PBE gives Mg2Zn2S3Se [Amm2] (-1% biaxial strain in the (100) plane) a cell volume per atom of 22.2 Å³ per atom.

PET-OMat-S+D3(BJ) (machine-learned potential) predicts that ordered In0.25Ga0.25Al0.5P [R3m, No. 160] has a cell volume per atom of 21.5 Å³ per atom.

r²SCAN gives wurtzite CdSe [P63mc, No. 186] a cell volume per atom of 29.0 Å³ per atom. As measured, CdSe (P63mc) has a volume of 28.05 Å³/atom (diffraction).

rigid-ion Morse (force field) gives Ba3ZrTi2O9 [Pmm2] (+1% uniaxial strain along [001]) (remark: doubtful) a cell volume per atom of 13.6 Å³ per atom.

PET-OMAD-S (machine-learned potential) predicts that Li4SrSe2I2 [P4/mmm] has a cell volume per atom of 27.3 Å³ per atom.

PBEsol predicts that Sc2In3Al2N7 [R3m, No. 160] has a cell volume per atom of 11.0 Å³ per atom.

PET-OMAD-S (machine-learned potential) gives ordered Hf0.75Zr0.25N [Pm-3m, No. 221] a cell volume per atom of 11.5 Å³ per atom.

PBEsol predicts that Ag2CuIn [P3m1, No. 156] (-0.75% (0001) biaxial strain) has a cell volume per atom of 16.8 Å³ per atom.